Computed values

Task: estimate the GGA-PBE result for Mn2PBr (No. 156) (cell parameters taken from Mn2PI).
Answer: magnetic moment 2.0 μB/atom

Q: What does TPSS give for Mn2Cu3 (No. 12)?
A: The magnetic moment is 1.3 μB/atom.

Q: What does r²SCAN give for Ba3CoMnO6 (No. 167)?
A: The magnetic moment is 0.4 μB/atom.

Q: What does r²SCAN give for lead manganite (No. 194)?
A: The magnetic moment is 0.6 μB/atom.

Task: estimate the GGA-PBE result for Fe3Co2 (I4/mmm).
Answer: magnetic moment 2.3 μB/atom

Q: What does GGA-PBE give for VC (Fm-3m) (on the lattice of NbC)?
A: The magnetic moment is 0.0 μB/atom.

Task: estimate the PBE+U result for Na2Ti7Mn2O19 (C2/m).
Answer: magnetic moment 0.0 μB/atom

Task: estimate the rev-vdW-DF2 result for Ru3HgC (No. 221) (remark: doubtful).
Answer: magnetic moment 0.0 μB/atom

Task: estimate the PBE+U result for BaNiInF7 (No. 15).
Answer: magnetic moment 0.2 μB/atom

Q: What does GGA-PBEsol give for PdNi3 (No. 65) (-3.6% biaxial strain parallel to (100))?
A: The magnetic moment is 0.5 μB/atom.
As measured, unstrained Ni0.75Pd0.25 (alloy, Fm-3m) has a saturation moment per atom of 0.59 μB.

Q: What does GGA-PBE give for FeCo3PtNi3 (P-4m2)?
A: The magnetic moment is 1.2 μB/atom.

Q: What does GGA-PBE give for MgCr6Ge6 (P6/mmm)?
A: The magnetic moment is 0.0 μB/atom.

Task: estimate the GGA-PBE result for Sn3V3P8 (No. 174) (pressure: 1 GPa).
Answer: magnetic moment 0.1 μB/atom

Task: estimate the GGA-PBE result for a sheet of FeCrO4 (-3% uniaxial strain in its plane, at right angles to a shortest lattice vector).
Answer: magnetic moment 0.7 μB/atom

Task: estimate the LAK result for ZnMnTe2 (No. 47) (cell parameters taken from CdMnTe2).
Answer: magnetic moment 0.0 μB/atom

Task: estimate the r²SCAN result for SbVSe4 (No. 187) (uniaxially strained by +1% along [11-20]).
Answer: magnetic moment 0.2 μB/atom